Simulation summary

Task: estimate the HSE06 result for Ta3N5 (tantalum(V) nitride) [No. 63].
Answer: highest vibration at Γ, without the longitudinal shift, in HSE06 911 cm⁻¹, strength of the strongest infrared line in HSE06 8118 km/mol per formula unit, strength per volume of all the infrared lines in HSE06 235.20 km/mol per Å³, share of the strongest infrared line in the strength of all, in HSE06 34 % and frequency of the strongest infrared line in HSE06 469 cm⁻¹
In experiments on Ta3N5 (orthorhombic Ta3N5, Cmcm), the highest zone-centre phonon is 910 cm⁻¹ (film, 300 K, Raman spectroscopy).

Q: What does HSE06 give for Mg6VO8 [Fm-3m]?
A: The highest vibration at Γ, without the longitudinal shift, in HSE06 is 676 cm⁻¹, the strength of the strongest infrared line in HSE06 is 5028 km/mol per formula unit, the strength per volume of all the infrared lines in HSE06 is 69.34 km/mol per Å³, the share of the strongest infrared line in the strength of all, in HSE06 is 49 % and the frequency of the strongest infrared line in HSE06 is 400 cm⁻¹.

Task: estimate the HSE06 result for Li5Ni3Ti2O10 [P-1].
Answer: highest vibration at Γ, without the longitudinal shift, in HSE06 708 cm⁻¹, scattering efficiency of the strongest Raman line above 50 cm⁻¹ in HSE06 3618.1 10⁻⁹ per cm and steradian, scattering efficiency of all the Raman lines above 50 cm⁻¹, longitudinal ones aside, in HSE06 8300.2 10⁻⁹ per cm and steradian, share of the strongest Raman line in the spectrum's area, in HSE06 44 % and frequency of the strongest Raman line in HSE06 552 cm⁻¹

Q: What does HSE06+D3 give for GaAsSe [Pnma] (remark: relaxed again to a volume 8% smaller than its try's)?
A: The highest vibration at Γ, without the longitudinal shift, in HSE06 is 321 cm⁻¹, the scattering efficiency of the strongest Raman line above 50 cm⁻¹ in HSE06 is 7145.9 10⁻⁹ per cm and steradian, the share of the strongest Raman line in the spectrum's area, in HSE06 is 32 %, the scattering efficiency of all the Raman lines above 50 cm⁻¹, longitudinal ones aside, in HSE06 is 22324.2 10⁻⁹ per cm and steradian and the frequency of the strongest Raman line in HSE06 is 205 cm⁻¹.